[r2SCAN] F4Rh [Fdd2, no. 43]: magnetization M = 0.2 Bohr magnetons per atom
[r2SCAN] MnCoB [Cmcm]: enthalpy of formation = -0.3 eV/atom
[r2SCAN+rVV10] AuBa2Bi6Pt [Fm-3m, no. 225]: ρ = 9.27 g/cm3, decomposition energy (negative if stable) = 360 meV/atom, cohesive energy = 3.21 eV/atom, DOS at E_F = 0.74 per eV per atom
[rev-vdW-DF2] Li2Ra2AcN3 [P3m1]: ρ = 7.04 g/cm3, decomposition energy (negative if stable) = 36 meV/atom, DOS at E_F = 0.31 per eV per atom
[r2SCAN+rVV10] SrTi2N2Br4 [P21/m]: enthalpy of formation = -1.8 eV/atom
[DD-RSH-CAM] layered perovskite O4Sr2Ti: calculated DD-RSH-CAM band gap = 4.83 eV [lab value: band gap = 3.33 eV (Ruddlesden-Popper n=1 layered perovskite, tetragonal, powder, UV-Vis diffuse reflectance)]
[r2SCAN] Fe2LiNi3O8 [Cm, no. 8]: magnetization M = 0.0 Bohr magnetons per atom
[r2SCAN] Ca5Rh9Pb2B2 [P-6m2]: enthalpy of formation = -0.6 eV/atom
[r2SCAN] Ni2O6ReV [R3, no. 146]: magnetization M = 0.0 Bohr magnetons per atom
[r2SCAN+U] MnO4V [I41md, no. 109]: enthalpy of formation = -2.2 eV/atom
[r2SCAN+U] RbPtCrF6 [F-43m]: ρ = 5.26 g/cm3, decomposition energy (negative if stable) = 229 meV/atom
[LDA] BNb6S3 [P6322, no. 182]: cell volume per atom = 15 Å^3/atom
[HSE06] SrSiF6 [R-3m]: magnetization M = 0.0 Bohr magnetons per atom
[HSE06] CuSe2Ta [P63mc, no. 186]: calculated E_g = 0.3 eV
[r2SCAN] NiS8Zr4 [C2/m, no. 12]: ρ = 4.26 g/cm3, decomposition energy (negative if stable) = 50 meV/atom, cohesive energy = 5.55 eV/atom, DOS at E_F = 0.31 per eV per atom
[r2SCAN+rVV10] C3I3O3Os [P-1, no. 2]: enthalpy of formation = -0.6 eV/atom
[r2SCAN] BHO2 [Cc, no. 9]: ρ = 2.64 g/cm3, cohesive energy = 5.46 eV/atom [lab value: BHO2 (cubic, P-43n): density = 2.487 g/cm³ (single crystal)]
[r2SCAN+U] Ba4Mn2Nb2O11 [I4/mmm, no. 139]: site magnetic moment (max.) = 4.02 μB, volume magnetization μ_0M = 0.00 T, energy of the lowest non-ferromagnetic order relative to the ferromagnetic state = -13 meV per magnetic atom
[r2SCAN+rVV10] Br2FrRa2Sb [P-3m1, no. 164]: calculated E_g = 1.6 eV
[r2SCAN+rVV10] Br6In2Zr [P-3, no. 147]: cell volume per atom = 32 Å^3/atom
[r2SCAN] B3Li [R-3m, no. 166]: ρ = 1.81 g/cm3, decomposition energy (negative if stable) = 44 meV/atom, cohesive energy = 5.27 eV/atom
[HSE06] GeO3Pb [Pm-3m, no. 221]: enthalpy of formation = -1.3 eV/atom
[r2SCAN] B2 TiNi [Pm-3m]: compression modulus = 175 GPa [lab value: bulk modulus = 140 GPa (B2)]
[r2SCAN] Al2MgMnO6 [R3, no. 146]: compression modulus = 226 GPa